{"formula": "InBiV2O8", "sg": "I-4", "xc": "hybrid DFT (HSE06)", "computed band gap [eV]": 2.84}
{"formula": "rhombohedral Hg5 Se4 Te1", "sg": "R3m", "case": "+1.5% isotropic strain within the (0001) plane", "xc": "SOGGA11", "energy relative to the unstrained cell [meV/atom]": 2.606, "mean in-plane stress, positive in tension [GPa]": 0.932}
{"formula": "cubic Fe1 Mn1 Nb1 Sc1", "sg": "F-43m", "xc": "TM", "density of states within about 0.4 eV of the Fermi level [states/eV per atom]": 0.999, "spin polarisation near the Fermi level [%]": -19.81, "largest spin moment on one atom [μB]": 0.257}
{"formula": "orthorhombic Sb4 Ti1", "sg": "Ibam", "xc": "r2SCAN+D3(BJ)", "density of states within about 0.4 eV of the Fermi level [states/eV per atom]": 0.504}
{"formula": "orthorhombic Ag1 Sn2 Te3", "sg": "Immm", "xc": "DFT (r2SCAN)", "formation energy [eV/atom]": -0.20}
{"formula": "CoNiCu", "sg": "P3m1", "xc": "DFT (PBEsol)", "magnetic moment [μB/atom]": 0.69}
{"formula": "tetragonal Ag1 Br1 Sr1 Te1", "sg": "P4/nmm", "xc": "WC", "computed smallest direct gap [eV]": 1.085}
{"formula": "orthorhombic Mn1 Sc1 Se3", "sg": "Pnma", "xc": "DFT (PBEsol)", "density of states within about 0.4 eV of the Fermi level [states/eV per atom]": 0.399, "spin polarisation near the Fermi level [%]": 21.52, "largest spin moment on one atom [μB]": 3.549}
{"formula": "MnFeCo3Ni2Pd", "sg": "C2/m", "xc": "PET-OMat-S (machine-learned potential)", "transverse speed of sound in a polycrystal [km/s]": 2.943, "elastic Debye temperature [K]": 429.9}
{"formula": "tetragonal Br1 I1 O8 Rb2", "sg": "I-4m2", "case": "2.5 GPa", "xc": "SG4", "volume [Å³/atom]": 17.8}
{"formula": "tetragonal Cs1 Mg1 P1", "sg": "P4/nmm", "xc": "mBEEF", "computed smallest direct gap [eV]": 2.057}
{"formula": "cubic B12 Zr1", "sg": "Fm-3m", "case": "+2% biaxial (001) strain at constant perpendicular cell length", "measured": "unstrained B12 Zr1 (Fm-3m): band gap 0 eV (a metal, no gap)", "xc": "hybrid DFT (HSE06)", "computed band gap [eV]": 0.00}
{"formula": "Al3B5N5As3", "sg": "P3m1", "xc": "PET-OMAD-S (machine-learned potential)", "lowest optical phonon at the zone centre (negative if imaginary) [cm⁻¹]": 30.64}
{"formula": "CaCuBi", "sg": "P63mc", "xc": "hybrid DFT (HSE06)", "remark": "doubtful", "computed smallest direct gap [eV]": 0.495}
{"formula": "orthorhombic Ba2 Bi1 P1 Zn1", "sg": "Cmc21", "xc": "WC", "remark": "doubtful: it includes the strain energy of another functional's geometry", "formation energy [eV/atom]": -0.86}
{"formula": "trigonal S1 Zn1", "sg": "P3m1", "measured": "S1 Zn1 (F-43m): band gap 3.7 eV (295 K, optical transmission)", "xc": "hybrid DFT (HSE06)", "computed smallest direct gap [eV]": 3.305}